Au<sub>7</sub>In<sub>3</sub>Sn<sub>2</sub>Bi<sub>3</sub> [P3m1] / PBE / ΔE<sub>f</sub> -0.06 eV/atom
Ba<sub>2</sub>ZrPbO<sub>6</sub> [I4/m] / r²SCAN (remark: doubtful: it includes the strain energy of another functional's geometry) / ΔE<sub>f</sub> -2.77 eV/atom
Ni<sub>3</sub>Ru<sub>4</sub> [I4/mmm] / vdW-DF-C09 (remark: doubtful: it includes the strain energy of another functional's geometry) / ΔE<sub>f</sub> 0.13 eV/atom
rock-salt GeS [Fm-3m] / PBE / ΔE<sub>f</sub> -0.23 eV/atom; vs experimental value: GeS (orthorhombic, Pnma): formation enthalpy -69 kJ/mol
Mg3ZnO4 [C2/m] / vdW-DF-C09 (remark: doubtful: it includes the strain energy of another functional's geometry) / ΔE<sub>f</sub> -2.76 eV/atom
LiIn<sub>2</sub>Sn [Fm-3m] / PBEsol / ΔE<sub>f</sub> -0.09 eV/atom
GaN [P-6m2] / PET-OMAD-S (machine-learned potential) (remark: doubtful: it includes the strain energy of another functional's geometry) / ΔE<sub>f</sub> -0.22 eV/atom; vs experimental value: GaN (P63mc): formation enthalpy -160 kJ/mol
ordered In<sub>0.5</sub>Ga<sub>0.5</sub>Te [P3m1] / r²SCAN+D3(BJ) / ΔE<sub>f</sub> -0.42 eV/atom
MnO2 [Fm-3m] / r²SCAN (remark: doubtful: it includes the strain energy of another functional's geometry) / ΔE<sub>f</sub> -1.45 eV/atom; vs experimental value: MnO2 (P42/mnm): formation enthalpy -520 kJ/mol, or -1.8 eV/atom (298 K, Kubaschewski thermochemical tables)
Dy2NiAl7 [I41md] / PBE / ΔE<sub>f</sub> -0.43 eV/atom
Cs<sub>4</sub>MnAs<sub>2</sub>Cl<sub>12</sub> [R-3m] / PBE (remark: doubtful: it includes the strain energy of another functional's geometry) / ΔE<sub>f</sub> -1.40 eV/atom
HfWN<sub>2</sub> [P-6m2] / r²SCAN / ΔE<sub>f</sub> -0.95 eV/atom
Co<sub>2</sub>ZrSi<sub>2</sub> [I4/mmm] / AM05 (remark: doubtful: it includes the strain energy of another functional's geometry) / ΔE<sub>f</sub> -0.91 eV/atom
ordered Ba<sub>0.5</sub>Sr<sub>0.5</sub>MoO<sub>3</sub> [Fm-3m] / LDA (remark: doubtful: it includes the strain energy of another functional's geometry) / ΔE<sub>f</sub> -2.81 eV/atom
NaLiSe2 [P-6m2] / LAK (remark: doubtful: it includes the strain energy of another functional's geometry) / ΔE<sub>f</sub> -0.97 eV/atom
ordered W<sub>0.125</sub>Mo<sub>0.875</sub>N [P2/m] / SevenNet-0 (machine-learned potential) / ΔE<sub>f</sub> -0.45 eV/atom